Calculated properties

1. HfV₃CN₃ (P4/mmm, No. 123): PBEsol+SOC DOS within ~0.2 eV of E_F 0.771 states/eV per atom, largest atomic spin magnetic moment 0.001 μB
2. AlPd₇ (I4/mmm, No. 139), (001) in-plane biaxial strain of +1.6%, no out-of-plane cell relaxation: DFT (PBEsol) DOS within ~0.2 eV of E_F 1.175 states/eV per atom, average in-plane stress (tensile positive) 6.077 GPa
3. Nb₅Se₂ (I4/mmm, No. 139): mBEEF (remark: doubtful) DOS within ~0.2 eV of E_F 0.752 states/eV per atom
4. Au₄Ti (I4/m, No. 87): HSEsol (remark: doubtful: the average over energy may be far from the value at the Fermi level itself, and can even change the other way) DOS within ~0.2 eV of E_F 0.348 states/eV per atom
5. FeCu₃S₄ (I-42m, No. 121): r2SCAN meta-GGA DOS within ~0.2 eV of E_F 0.488 states/eV per atom, spin polarization near the Fermi level 65.67 %, largest atomic spin magnetic moment 3.369 μB
6. La2PdP2 (P63/mmc), at 1.5 GPa: DFT (PBEsol) DOS within ~0.2 eV of E_F 0.307 states/eV per atom
7. NiTaB (Cmcm, No. 63), P = 2 GPa: BEEF-vdW DOS within ~0.2 eV of E_F 0.354 states/eV per atom
8. CuFe (P4/mmm, No. 123): r2SCAN-L DOS within ~0.2 eV of E_F 0.760 states/eV per atom, Fermi velocity averaged over the Fermi surface 3.973 10⁵ m/s, spin polarization near the Fermi level -62.62 %, largest atomic spin magnetic moment 2.742 μB [measured: Fe0.5Cu0.5 (alloy, Fm-3m): ordered moment 2.35 μB (for Fe, low-temperature saturation magnetization)]